CaMg2N2 [P-3m1] by PBE0@PBE -> calculated energy gap 3.75 eV [experiment: band gap 3.25 eV (powder, optical reflectance)]
ScSb3Se2Te4, free-standing 2D crystal by PBEsol -> calculated Eg^dir 0.916 eV
SiO2 [P6422, no. 181], +1.6% equibiaxial strain in (0001) by PET-MAD-S 1.6 (machine-learned potential) (remark: without LO-TO splitting) -> highest-frequency Γ mode without LO–TO splitting 1137 cm^-1 [experiment: unstrained SiO2 (P42/mnm): highest zone-centre phonon 966.2 cm⁻¹ (Raman)]
ZrHfS4, free-standing 2D crystal, +1.5% equibiaxial in-plane strain by PBEsol -> electron affinity 5.22 eV